We ran DFT-LDA on AlInZnZr (Pmmm, #47) and found that its atomic volume is 17.5 Å³/atom. We ran GGA-PBEsol on ordered Ga₀.₂₅Al₀.₇₅Sb (P-43m, #215) and found that its atomic volume is 29.0 Å³/atom. We ran GGA-PBEsol on AgCu₂SbTe₄ (I-42m, #121) (at 2 GPa) and found that its atomic volume is 27.7 Å³/atom. We ran GGA-PBEsol on Au₂BrCs₃ (Immm, #71) and found that its atomic volume is 45.8 Å³/atom. When Co4Ni2AlIn5 (I4/mmm) is calculated with HSE, the atomic volume is 14.2 Å³/atom. When CaSc2O4 (Pnma) is measured, the volume is 11.80 Å³/atom (diffraction). When calcium scandate (CaSc₂O₄) (P2₁/m, #11) is calculated with MACE-MPA-0 (machine-learned potential), the atomic volume is 13.4 Å³/atom. We ran r²SCAN on GaLaSe₂ (Pm, #6) and found that its atomic volume is 25.0 Å³/atom. We ran HSE06+D3 on carbon diselenide (CSe₂) (Cmce, #64) (remark: doubtful: two programs disagree under rVV10) and found that its atomic volume is 33.1 Å³/atom. When Ba₂H₆Zn (P-3m1, #164) is calculated with GGA-PBEsol, the atomic volume is 12.8 Å³/atom. We ran r²SCAN on C₄HfTa₂W (Pmm2, #25) and found that its atomic volume is 11.2 Å³/atom. We ran GGA-PBEsol on Cd3STe2 (Imm2) (-1% biaxial strain in the (001) plane) and found that its atomic volume is 30.6 Å³/atom. When BaPd₂Sn (C2/m, #12) is calculated with r²SCAN, the atomic volume is 26.0 Å³/atom.